DFT results

With r2SCAN+rVV10, we obtain for AuSi (space group Cmcm) an energy of formation of 0.04 eV per atom.
With an index that was given by hand, we obtain for the Dy-Ga compound Dy3Ga4 (space group #71) (gap: HSE06) (remark: with an index that was given by hand) a mask's difference in best focus between two pitches of 15.6 nm, a thickness for an optical density of 3 at 193 nm of 81 nm, a contrast of the mask's dense lines of 95.0 %, a film's refractive index n at 193 nm of 0.88 and a film's extinction coefficient k at 193 nm of 1.40.
With Boltzmann transport at a constant relaxation time (r2SCAN's bands fitted to HSE06's, with spin-orbit coupling), we obtain for CdSe (space group P3221) a ratio of the best axis's peak power factor with electrons at 600 K to the worst axis's at that doping of 1.0, a ratio of the best axis's peak power factor with holes at 600 K to the worst axis's at that doping of 1.7 and a complexity factor with 10²¹ holes per cm³ at 600 K of 4.1.
Calculations on Mg2Ge3O8 (space group #186) (temperature: 300) with r2SCAN yield a lattice thermal conductivity in its best direction at 300 K by the Boltzmann equation in r2SCAN of 15.47 W/(m K), a mean lattice thermal conductivity with one isotope of each element at 300 K by the Boltzmann equation in r2SCAN of 13.77 W/(m K), a share of the heat-carrying phonons' scattering that is by four-phonon collisions at 300 K by the Boltzmann equation in r2SCAN of 2.0 %, a free path beyond which half of the heat is carried at 300 K by the Boltzmann equation in r2SCAN of 61.5 nm, a lattice thermal conductivity along a at 300 K by the Boltzmann equation in r2SCAN of 15.47 W/(m K) and a lattice thermal conductivity along b at 300 K by the Boltzmann equation in r2SCAN of 15.47 W/(m K).
With r2SCANh, we obtain for indium bromide (InBr2) (space group #52) an energy of formation of -0.96 eV per atom.
With Boltzmann equation in r2SCAN+U, we obtain for NiMn2V3(AsO4)6 (space group #146) a share of the lattice thermal conductivity that is tunnelling between modes at 300 K by the Boltzmann equation in r2SCAN+U of 40.40 % and a mean width of the phonons, as a share of their frequency, at 300 K by the Boltzmann equation in r2SCAN+U of 4.26 %.
Calculations on radium zirconium oxide (Ra4ZrO6) (space group #167) with r2SCAN, harmonic yield a lowest optical phonon at Γ (negative if imaginary) by r2SCAN of 36 cm⁻¹, a highest phonon at Γ without the LO shift by r2SCAN of 555 cm⁻¹, a lowest phonon among the waves that double the cell (negative if imaginary) by r2SCAN of 31 cm⁻¹, a most imaginary phonon (negative, or 0 if there is none) by r2SCAN of 0 cm⁻¹, a top of the phonon spectrum by r2SCAN of 559 cm⁻¹ and a mean phonon frequency by r2SCAN of 214 cm⁻¹.
With r2SCAN, we obtain for palladium gallium germanide (Pd8GaGe2) (space group #12) a shear modulus of 31 GPa and a Young's modulus of 88 GPa.
With r2SCAN+rVV10, we obtain for the Pt-Zn-Sn compound Pt2Zn3Sn2 (space group #194) an energy of formation of -0.47 eV per atom.
With rev-vdW-DF2, we obtain for K3Au3Sb2 (space group R-3m) a volume of 29.9 Å³ per atom. Measurements on it find a volume of 29.83 Å³/atom (diffraction).
With Meep, on r2SCAN, we obtain for Y6As5 (space group C2/m) a wire-grid extinction ratio at 193 nm of 21.5 dB and a wire-grid transmittance at 193 nm of 29 %.
With an optimally tuned hybrid (PBE-based), we obtain for strontium aluminum arsenide (Sr3Al2As4) (space group #15) a tuned share of exact exchange at short range of 28.3 % and a spread of the Wannier function that it's tuned on of 3.44 Å².